DFT results

## Bi2Te2S (No. 166), 2D slab, layer count 3
HSE06@PBE results
calculated smallest direct gap: 0.696 eV
observed: bulk Bi2Te2S (R-3m): band gap 0.22 eV (polycrystal, from the Seebeck coefficient against temperature)

## CdScInO4 (No. 160), (11-20) surface, thickness t = 5.2 Å
HSE06+D3(BJ) results
calculated smallest direct gap: 2.729 eV

## O3-NaCoO2 (R-3m), (11-20) surface, 5.8 Å film
PBE results
remark: doubtful: the gap is so narrow that the bands may be crossed or inverted
calculated smallest direct gap: 0.081 eV

## ordered Sn0.5Si0.5O2 (No. 113), (100) surface, thickness t = 8.9 Å
LDA results
calculated smallest direct gap: 1.700 eV

## InGaSe3 (No. 161), (11-20) surface, thickness t = 6.8 Å
PBE results
calculated smallest direct gap: 0.747 eV

## alpha-Rh2O3, (0001) surface, thickness t = 9.4 Å
PBE results
calculated smallest direct gap: 0.432 eV
observed: bulk Rh2O3 (III, Pbca): band gap 1.2 eV

## 3C-SiC (No. 216)
PBE0@PBE results
calculated smallest direct gap: 6.433 eV
observed: smallest direct gap 6.0 eV (3C, 298 K)

## Ga4As3Sb (Cm), (010) surface, 4.1 Å film
vdW-DF-cx results
calculated smallest direct gap: 1.662 eV
observed: GaAs0.75Sb0.25 (alloy, F-43m): band gap 1.08 eV (film, 300 K, photoemission)

## BaCa2As2 (No. 36), (100) surface, thickness t = 9.3 Å
PBEsol results
calculated smallest direct gap: 0.451 eV

## PtS2 (P-3m1), sheet, 1 layer
HSE06 results
calculated smallest direct gap: 2.873 eV

## PbCdSe2 (No. 31)
r²SCAN results
calculated smallest direct gap: 1.331 eV

## CdZnP2S6 (No. 5)
HSE06 results
calculated smallest direct gap: 3.583 eV

## LiInTe2 (No. 156), (11-20) surface, thickness t = 4.5 Å
HSE06+D3(BJ) results
calculated smallest direct gap: 3.012 eV
observed: bulk LiInTe2 (tetragonal, I-42d): band gap 1.5 eV (direct)

## 1T-SnS2, 2D slab, layer count 3
HSE06@PBE results
calculated smallest direct gap: 2.520 eV
observed: bulk SnS2 (CdI2 type, P-3m1): smallest direct gap 2.88 eV (single crystal, forbidden direct transitions, optical absorption)

## ZrSn2PtSe8 (No. 10), 2D slab, number of layers: 1
PBE+D3(BJ) results
calculated smallest direct gap: 0.336 eV

## ordered Mg0.5Zn0.5Se (No. 160), (11-20) surface, thickness t = 8.2 Å
HSE06 results
calculated smallest direct gap: 3.325 eV

## HfZrO4 (I41/a), (110) surface, 7.1 Å film
PBE results
calculated smallest direct gap: 3.726 eV

## ordered Sn0.5Ge0.5 (No. 216), (110) surface, hydrogen-terminated film, 4.3 Å thick
PBE+SOC results
calculated smallest direct gap: 1.831 eV

## Sc5InN6 (No. 12), (100) surface, thickness t = 6.8 Å
WC results
calculated smallest direct gap: 0.768 eV

## SnGeBi4S8 (No. 12), 2D slab, number of layers: 1
HSE06 results
calculated smallest direct gap: 1.438 eV

## wurtzite GaSb, (10-10) surface, thickness t = 11.2 Å
PBEsol results
calculated smallest direct gap: 0.616 eV
observed: GaSb (P63mc): band gap 0.84 eV (nanostructure, monochromated valence EELS onset)

## GeS (No. 160), (11-20) surface, thickness t = 11.3 Å
BLYP results
calculated smallest direct gap: 0.905 eV
observed: bulk GeS (Pnma): smallest direct gap 1.59 eV (single crystal, 295 K, photoreflectance)

## TiO2 (No. 62), (010) surface, thickness t = 9.4 Å
HSE06 results
calculated smallest direct gap: 4.548 eV
observed: bulk TiO2 (anatase, I41/amd): smallest direct gap 3.5 eV

## Cs3BrI2 (No. 65), (100) surface, thickness t = 9.4 Å
PBE0@PBE results
calculated smallest direct gap: 4.940 eV

## β-Si3N4, (0001) surface, thickness t = 5.9 Å
PBEsol results
calculated smallest direct gap: 2.213 eV
observed: bulk Si3N4 (cubic spinel, Fd-3m): band gap 4.8 eV (powder, soft X-ray absorption and emission spectroscopy)

## InGa2N3 (No. 36)
HSE06@PBE results
calculated smallest direct gap: 2.164 eV

## WSeTe (R3m), sheet, 3 layers
B3LYP results
calculated smallest direct gap: 1.164 eV

## PbSn3O4 (No. 25)
HSE06 results
calculated smallest direct gap: 2.537 eV

## monoclinic AlNbO4, (100) surface, thickness t = 11.7 Å
HSE06 results
calculated smallest direct gap: 4.898 eV

## GeAsSe (No. 52), 2D slab, number of layers: 1
r2SCAN+D3(BJ) results
calculated smallest direct gap: 2.286 eV

## wurtzite InN (P63mc), (10-10) surface, 9.3 Å film
HSEsol results
calculated smallest direct gap: 0.982 eV
observed: bulk InN (wurtzite, P63mc): band gap 0.7 eV (298 K, approximate)

## ordered Mg0.5Zn0.5O (No. 160)
HSE06@PBE results
calculated smallest direct gap: 3.456 eV
observed: Mg0.5Zn0.5O (alloy, P63mc): band gap 4.5 eV (film)